Simulation summary

Q: What does an estimate of Ce³⁺'s light (r2SCAN+U ΔSCF and a learned potential's force constants, scaled to measurement) give for HfGd2Na2Si3O12 [Ibca] (site: Gd1)?
A: The estimated energy of Ce³⁺'s 5d-4f emission is 2.72 eV.

Q: What does r2SCAN give for NiMgGe2O6 [C2/c]?
A: The formation energy is -1.96 eV per atom.

Task: estimate the HSE06 result for Be3MgTe4 [I-42m].
Answer: complexity factor of the holes in HSE06 1.0, hole mass in HSE06, in the lightest direction 0.53 mₑ, hole mass in HSE06, in the heaviest direction 0.56 mₑ, least vertical distance from the holes' band to the next, near its edge, in HSE06 0.04 eV, assured complexity factor of the holes in HSE06 1.0 and assured density-of-states mass of the holes in HSE06 0.52 mₑ

Q: What does r2SCAN give for AgTlSi2O6 [C2/c]?
A: The volume is 12.5 Å³ per atom.

Task: estimate the r2SCAN result for Nb7Sr3O14 [P-6] (spin-restricted).
Answer: density 5.72 g/cm³, cohesive energy 6.62 eV/atom and states at Fermi level 0.114 per eV per atom

Task: estimate the r2SCAN result for CdAgYF6 [P-6].
Answer: volume 12.5 Å³ per atom

Q: What does r2SCAN give for a (100)-oriented IrScTe surface [F-43m]?
A: The surface energy is 1.30 J/m².

Q: What does r2SCAN give for NiPd2 [I4/mmm]?
A: The formation energy is -0.02 eV per atom.

Task: estimate the r2SCAN+rVV10 result for TaV3Se8 [P-6m2] (remark: the magnetic order is undecided).
Answer: magnetic moment 0.14 μB per atom

Q: What does r2SCAN+U give for W12CrY11O48 [P2/m]?
A: The formation energy is -2.85 eV per atom.

Task: estimate the HSE06 result for In4AlSbAs4 [I-4].
Answer: calculated least direct gap 0.75 eV, calculated band gap with spin-orbit coupling 0.60 eV, density 5.32 g/cm³ and energy above competing phases 20 meV/atom

Task: estimate the r2SCAN result for the (01-12) surface of Lu2C [P-3m1].
Answer: work function 3.00 eV

Q: What does r2SCAN give for YIrSi [Pnma]?
A: The density is 9.56 g/cm³, the energy above competing phases is -23 meV/atom, the cohesive energy is 6.45 eV/atom and the states at Fermi level is 0.33 per eV per atom.

Q: What does r2SCAN give for WHfC2 [P63/mmc]?
A: The density is 14.35 g/cm³, the energy above competing phases is 17 meV/atom, the cohesive energy is 8.03 eV/atom and the states at Fermi level is 0.02 per eV per atom.

Q: What does r2SCAN give for Sc10C3O8 [P-1]?
A: The magnetic moment is 0.00 μB per atom.

Task: estimate the r2SCAN result for a (10-11)-oriented PdGe23N32 surface [R-3m].
Answer: surface energy 1.91 J/m²

Q: What does r2SCAN with the RPA's correction give for a neutral Ta vacancy in Ta3C2 [R-3c]?
A: The energy of a vacancy of the least electronegative element with the RPA's correction is 4.64 eV.

Q: What does the study of a defect (r2SCAN, against HSE06's band edges) give for an indium substitutional on germanium in Ge11As9 [Pnnm]?
A: The defect's formation energy in mid-gap, under the growth that favours it is 0.74 eV.

Q: What does r2SCAN give for Ti8GaC4 [I4/m]?
A: The formation energy is -0.76 eV per atom.

Q: What does LDA against the same mixture relaxed again give for AlMnNb4Si2 [I4/mcm] (compare: mixture)?
A: The energy in LDA above the mixture of its competing phases is 79 meV per atom.

Q: What does r2SCAN give for Cr17FeSi36 [P4/mmm] (remark: the magnetic order is undecided)?
A: The largest atomic moment is 1.44 μB, the magnetisation is 0.03 T, the size of the spin polarisation at Fermi level is 57 % and the lead of parallel spins over the best other order is -9 meV per magnetic atom.

Task: estimate the RPBE result for a (001)-oriented Au3AgPd4Ni2 surface [C2/m] (slab: large).
Answer: adsorption energy of O by RPBE 2.76 eV, adsorption energy of OOH by RPBE 4.39 eV and adsorption energy of O less that of OOH by RPBE -1.63 eV

Q: What does r2SCAN+D4 give for Hf4Bi2P3 [P63/mmc]?
A: The volume is 22.1 Å³ per atom.

Task: estimate the r2SCAN's harmonic phonons, and in part a learned potential's expansion of a structure that it relaxed and DFT didn't result for Ruddlesden-Popper Sr2TiO4 [I4/mmm].
Answer: zero-point shift of the gap, with r2SCAN's phonons -450 meV, shift of the gap at 300 K from the static crystal's, with r2SCAN's phonons -477 meV and change of the gap with temperature near 300 K, with r2SCAN's phonons -0.268 meV/K

Task: estimate the r2SCAN result for LiCoGe2 [Fm-3m].
Answer: formation energy -0.04 eV per atom

Task: estimate the HSE06 result for copper germanate [Pmma].
Answer: calculated band gap 4.18 eV
In the lab, CuGeO3 (Pmma) shows a band gap of 3.5 eV (orthorhombic chain germanate, optical absorption).

Q: What does r2SCAN give for Rh8Co3Ge4 [P4/mmm]?
A: The largest atomic moment is 1.99 μB, the magnetisation is 0.44 T, the size of the spin polarisation at Fermi level is 26 % and the lead of parallel spins over the best other order is 22 meV per magnetic atom.

Task: estimate the r2SCAN result for Li2VB4 [R-3m].
Answer: shear modulus 55 GPa and Young's modulus 134 GPa

Task: estimate the r2SCAN result for Cu5Sm2Ba4SbO14 [P4/mbm].
Answer: density 6.89 g/cm³, energy above competing phases 15 meV/atom and states at Fermi level 0.09 per eV per atom

Q: What does r2SCAN give for Bi8Rh7Zr8 [F-43m]?
A: The shear modulus is 51 GPa and the Young's modulus is 135 GPa.

Task: estimate the r2SCAN+D4 result for ThCuYTe4 [P2/m].
Answer: density 6.43 g/cm³ and energy above competing phases 62 meV/atom

Q: What does r2SCAN give for In7ReB8O24 [P-1] (remark: the magnetic order is undecided)?
A: The largest atomic moment is 1.08 μB, the magnetisation is 0.06 T and the lead of parallel spins over the best other order is 0.0 meV per magnetic atom.